DFT results

## (0 1 0) RuIrCo4 surface in Amm2, 6.5 Å film
r²SCAN results
net magnetic moment μ: 1.42 μB per atom

## Li-aegirine (LiFeSi2O6) in C2/c, (0 0 1) surface plane, 9.9 Å film
HSE results
remark: not the ground state
net magnetic moment μ: 0.50 μB per atom

## (1 1 0) MnFe4Al3 surface in P4/mmm, 6.0 Å film
GGA-PBEsol results
net magnetic moment μ: 0.82 μB per atom

## (0 0 1) Co2Cu2Al surface in I4/mmm, 7.1 Å film
BEEF-vdW results
net magnetic moment μ: 0.31 μB per atom

## (1 1 0) Fe3Ni7 surface in C2/m, 13.4 Å film
r²SCAN results
net magnetic moment μ: 1.44 μB per atom

## RhNi4Cu4 in I4/mmm
WC results
net magnetic moment μ: 0.07 μB per atom

## (1 0 0) MnFe2Ni surface in I4/mmm, 5.2 Å film
BEEF-vdW results
net magnetic moment μ: 2.30 μB per atom

## TaFeCoGa in F-43m
WC results
net magnetic moment μ: 0.25 μB per atom

## (1 1 0) MnPtCuAl surface in F-43m, 10.6 Å film
HSE results
net magnetic moment μ: 1.10 μB per atom

## La2FeGaC in P4/mmm
r²SCAN+rVV10 results
net magnetic moment μ: 0.26 μB per atom

## Fe3Ge in Fm-3m
PBEsol+SOC results
net magnetic moment μ: 1.41 μB per atom
measured: saturation moment per atom = 1.323 μB (saturation magnetisation)

## FeZn2 in Cmcm, (001) surface, 6.3 Å film
r²SCAN results
net magnetic moment μ: 0.88 μB per atom

## (0 1 0) MnCo2 surface in Cmcm, 6.3 Å film
PBEsol+SOC results
remark: doubtful
net magnetic moment μ: 0.51 μB per atom

## ZrVTe4 in P2/m, sheet, 2 layers
DFT-LDA results
net magnetic moment μ: 0.21 μB per atom

## (1 1 0) Ti5Fe4Rh surface in P4/mmm, 6.2 Å film
r²SCAN results
remark: doubtful
net magnetic moment μ: 0.28 μB per atom

## hcp Co in P63/mmc, (0001) surface, 13.9 Å film
HSE results
remark: doubtful: the cells may be in different spin or electronic states, so their differences needn't come from the stated change
net magnetic moment μ: 1.85 μB per atom